Simulation summary

[PBEsol] GeS, sheet, lattice fixed to that of GeSe: computed smallest valence-to-conduction band gap at the same k-point = 1.763 eV
[GW (G0W0@PBE)] WSSe (R3m, no. 160): computed smallest valence-to-conduction band gap at the same k-point = 2.266 eV; vs experiment: WSSe (alloy, P63/mmc): optical gap 1.77 eV (1 layer, micro-photoluminescence peak)
[r²SCAN+D3(BJ)] Bi5Sb3Se12 (Pm, no. 6), [100], [010] shear strain component = +1.8%: computed smallest valence-to-conduction band gap at the same k-point = 1.182 eV
[HSE06@PBE] Ga5AlAs6 (Pmm2, no. 25): computed smallest valence-to-conduction band gap at the same k-point = 1.446 eV
[GW (G0W0@PBE)] Li2S (Fm-3m, no. 225), lattice fixed to that of Li2Se: computed smallest valence-to-conduction band gap at the same k-point = 5.370 eV
[HSE06@PBE] LuGa2AlSe6 (R3, no. 146): computed smallest valence-to-conduction band gap at the same k-point = 0.994 eV
[HSE06] Cu2InAlO4 (P-3m1, no. 164), +1.5% (10-10) biaxial strain: computed smallest valence-to-conduction band gap at the same k-point = 3.237 eV
[PBEsol] Ca2SnTiO6 (P4/mmm, no. 123): computed smallest valence-to-conduction band gap at the same k-point = 2.475 eV